Computed values

Fe2Co3Ni3 (P-4m2); PBEsol; cell parameter a: 3.504 angstrom; cell parameter along the c axis: 6.888 angstrom; theoretical density: 9.124 g/cm³; average nearest-neighbor distance: 2.449 angstrom; shortest Ni nearest-neighbour distance: 2.450 angstrom; distance from nickel to the furthest atom in its first coordination sphere: 2.477 angstrom
Au2BiScO4 (P-3m1), -1.5% biaxial strain in the (0001) plane; LAK; calculated smallest direct gap: 2.213 eV
TaMnSi (P-62m); PBEsol; net spin moment: 0.2 Bohr magnetons per atom
SrCuNiAs2 (I-4m2), +1.5% uniaxial strain along [100]; SevenNet-0 (machine-learned potential); cell volume per atom: 19 A^3/atom
La5YO9 (Cm), -1.2% biaxial strain in the (010) plane; PBEsol; cell volume per atom: 15 A^3/atom
Ge; PW91; cell volume per atom: 24 A^3/atom; vs expt.: volume = 22.63 Å³/atom (diffraction)
cassiterite (SnO2), -0.8% biaxial strain in the (001) plane; HSE06@PBE; calculated smallest direct gap: 2.807 eV; vs expt.: unstrained SnO2 (P42/mnm): band gap = 3.64 eV
TiSiC2 (P3m1), +3% biaxial strain in the (0001) plane; LDA; CBM effective mass: 0.82 m_e